DFT results

PBEsol gives zinc blende gallium arsenide (space group #216) (under 1.5 GPa) a Poisson's ratio νH in the Hill approximation of 0.261, a polycrystalline longitudinal elastic wave velocity vl of 5.005 km s⁻¹, a transverse acoustic velocity vT in polycrystalline form of 2.848 km s⁻¹ and a Debye temperature derived from elastic moduli of 335.1 K. In the lab, GaAs (F-43m) at ambient pressure shows a Poisson's ratio of 0.25, a longitudinal speed of sound of 5.24 km/s and a transverse speed of sound of 3.35 km/s (single crystal, 300 K, piezoelectrically active shear mode). In the lab, GaAs (zincblende, F-43m) at ambient pressure shows a Debye temperature of 345 K (0 K, from elastic constants).
PBEsol gives MgAl (space group #227) a theoretical density of 2.236 g/cm3, an average nearest-neighbour interatomic distance of 2.914 Å, a unit cell dimension a of 6.729 Å and an average distance from the Mg site to its 8 nearest neighbors of 2.914 Å.
PBE0@PBE predicts that griceite (lithium fluoride) ((111) in-plane biaxial strain of +0.5%) has a calculated band gap of 12.19 eV. Measurements on unstrained LiF (Fm-3m) find a band gap of 14.0 eV.
PBEsol gives MgZnO2 (space group #187) ((0001) in-plane biaxial strain of -1%) an elastic modulus C13 of 101.2 GPa, an elastic modulus C33 of 211.2 GPa, an elastic modulus C44 of 82.44 GPa, a strain energy of 2.110 meV per atom, a mean in-plane stress (negative in compression) of -2.587 GPa and a Poisson's ratio νH in the Hill approximation of 0.348.
PBEsol gives alpha2-trititanium aluminide (under 4.5 GPa) a bulk modulus B of 138 GPa. Experimentally, Ti3Al (P63/mmc) at ambient pressure has a bulk modulus of 113 GPa.
PBE predicts that C54 titanium disilicide has a volume of 14.2 Å³/atom. Experimentally, it has a volume of 14.14 Å³/atom (diffraction).
r²SCAN gives rock salt scandium nitride a calculated band gap of 0.35 eV. In the lab, it shows a band gap of 1.2 eV (rock salt, ARPES).
PET-MAD-S 1.6 (machine-learned potential) gives Pb2ZnSe2Te (space group #139) a volume of 27.7 Å³/atom.
PET-OMat-S (machine-learned potential) predicts that TiCrC2 (space group #166) has a Hill shear modulus of 166.3 GPa, an E_VRH of 402.6 GPa, an elastic modulus C11 of 439.7 GPa, an elastic modulus C12 of 116.6 GPa, an elastic modulus C13 of 133.3 GPa and an elastic modulus C33 of 440.5 GPa.
GLLB-SC predicts that hexagonal cadmium selenide (under 0.5 GPa) has a calculated band gap of 1.55 eV. When CdSe (α, P63mc) at ambient pressure is measured, the band gap is 1.74 eV (298 K).
PET-OMat-S (machine-learned potential) gives ZrSiC2 (space group #160) a formation energy of 0.03 eV/atom.
GFN1-xTB (tight binding) gives CuPt-ordered InAlP2 a volume of 23.8 Å³/atom.
PBEsol predicts that bcc niobium has a volume of 17.5 Å³/atom. Measurements on it find a volume of 18.56 Å³/atom (diffraction).
r²SCAN gives hexagonal close-packed lithium metal a resistivity–mean free path product in the basal plane of 9.650 10⁻¹⁶ Ω m² and a ρ0λ along c of 10.09 10⁻¹⁶ Ω m².
PBEsol gives mercury (space group #191) a theoretical density of 13.72 g/cm3, an average nearest-neighbour interatomic distance of 3.038 Å, a unit cell dimension a of 5.224 Å, a cell length c of 3.081 Å and an average first-shell bond length around the Hg site of 3.274 Å. As measured, Hg (rhombohedral, R-3m) has a density of 14.2 g/cm³ (220 K).
PBEsol gives TiSiC2 (space group #156) a volume of 11.5 Å³/atom.